{"compound": "SrSiOTeSe", "space_group": "P212121", "method": "HSE06+D3", "volume [Å³/atom]": 23.2}
{"compound": "Tl3PO4", "space_group": "P63", "method": "r²SCAN", "volume [Å³/atom]": 20.0}
{"compound": "Ni2BeSi2", "space_group": "P-3m1", "method": "r²SCAN", "volume [Å³/atom]": 11.2}
{"compound": "AsCl9", "space_group": "P-1", "method": "r2SCAN+D4", "volume [Å³/atom]": 29.4}
{"compound": "K3Li2Be6F17", "space_group": "R3", "method": "r²SCAN", "volume [Å³/atom]": 12.2}
{"compound": "CdCN2", "space_group": "P63/mmc", "measured": "CdCN2 (R-3m): volume 13.10 Å³/atom (diffraction)", "method": "r2SCAN+rVV10", "volume [Å³/atom]": 13.0}
{"compound": "HfMo4Si3", "space_group": "C2/m", "method": "GGA-PBE", "volume [Å³/atom]": 15.1}
{"compound": "K2Li3InTe4", "space_group": "Ibam", "method": "HSEsol", "volume [Å³/atom]": 30.1}
{"compound": "LaOsAs2", "space_group": "Pmma", "method": "r²SCAN", "volume [Å³/atom]": 21.8}
{"compound": "weberite-type Na2MgGaF7", "method": "r²SCAN", "volume [Å³/atom]": 12.1}
{"compound": "Ta3Co2B3Te", "space_group": "C2/m", "method": "r2SCAN+rVV10", "volume [Å³/atom]": 13.3}
{"compound": "ZrCu2Cd", "space_group": "Fm-3m", "method": "r²SCAN", "volume [Å³/atom]": 16.0}